Simulation summary

- A-site-ordered perovskite YbCu₃Mn₄O₁₂: r2SCAN+U small-sphere absorption in water over the 400–700 nm range 9.0 μm²/μm³, small-sphere absorption in water over the 700–1350 nm range 3.4 μm²/μm³
- monoclinic ZnNb₂Se₄ (C2/m): r2SCAN meta-GGA Fermi-level density of states 0.35 per eV per atom
- cubic NbSi (P2₁3): r2SCAN meta-GGA stiffness matrix element C11 327 GPa, stiffness matrix element C12 110 GPa, stiffness matrix element C44 70.7 GPa
- monoclinic Zr₄SnSb₇ (Pm): r2SCAN meta-GGA plasma frequency 2.42 eV, vF,rms 4.56 ×10⁵ m/s, product of resistivity and mean free path 40.3 ×10⁻¹⁶ Ω m², ωp,min 0.91 eV, largest intraband plasma frequency 3.15 eV, electrical resistivity times electron mean free path (ρ·λ) for transport along the best axis 25.0 ×10⁻¹⁶ Ω m²
- cubic barium calcium tungsten oxide: r2SCAN meta-GGA modulus of rigidity (G) 70.8 GPa, E 179 GPa, Poisson coefficient 0.26, mass density 6.65 g/cm³, bulk modulus 125 GPa, elastic anisotropy index Aᵁ 0.21
- orthorhombic CaMnSnO₄ (Imma): r2SCAN+U electron effective mass me* along the a direction 0.33 m_0, electron effective mass along the c axis 0.39 m_0, electron effective mass me* along the b direction 0.45 m_0
- orthorhombic Ba₂NiF₆ (Cmce): r2SCAN+U shortest Ni–F bond length 1.94 Å, shortest Ba–F bond length 2.64 Å
- monoclinic LiCaMgSiN₃ (C2/m): r2SCAN meta-GGA pressure derivative of the band gap 12.1 meV/GPa, calculated volume deformation potential of the band gap aV -1.33 eV, calculated dE_g^dir/d ln V -1.16 eV, bulk modulus 110 GPa
- Sr7Al4Si9 (Fmm2): r2SCAN meta-GGA mean net atomic charge of Sr from Bader analysis 1.35 e, mean net atomic charge of Al from Bader analysis 1.32 e, mean net atomic charge of Si from Bader analysis -1.64 e
- tetragonal Na₃Hg₂ (P4₂/mnm): r2SCAN meta-GGA color coordinate L* 88, CIELAB a* (+ red, − green) -6, CIELAB b* (+ yellow, − blue) 26, CIELAB chroma C* 27
- monoclinic Ba₂Bi₂O₅ (P2₁/c): r2SCAN meta-GGA effective mass of holes in the b direction 1.4 m_0, hole effective mass at 14° from the a axis 1.7 m_0, hole effective mass at 14° from the normal to the ab plane 2.2 m_0
- tetragonal Pt₇CuGe₂ (I4/mmm): r2SCAN meta-GGA spectral width of the indefinite-permittivity range 0.00 eV, average interband contribution to Im(ε) in the 800–2500 nm range 54
- rhombohedral Yb₃BiRu₄O₁₄ (R3̄m): r2SCAN meta-GGA magnitude of the spin contribution to the ytterbium magnetic moment in the presence of SOC 0.69 Bohr magnetons, magnitude of the spin contribution to the ruthenium magnetic moment in the presence of SOC 1.17 Bohr magnetons, total spin moment (SOC included) 0.55 μB per formula unit
- monoclinic Tl₂ReI₂Br₄ (C2/m): r2SCAN+rVV10 electron effective mass me* along the b direction 1.1 m_0, effective electron mass at 16° to the a direction 1.2 m_0, electron effective mass at 16° from the normal to the ab plane 3.8 m_0
- tetragonal FeCo₂PdN (P4/mmm): r2SCAN meta-GGA volume magnetization μ0M 1.40 T, degree of spin polarisation at the Fermi energy -75 %
- Yb8Tl3 (P-1): r2SCAN meta-GGA mean atomic volume 30.5 Å^3/atom [measured: volume = 32.38 Å³/atom (diffraction)]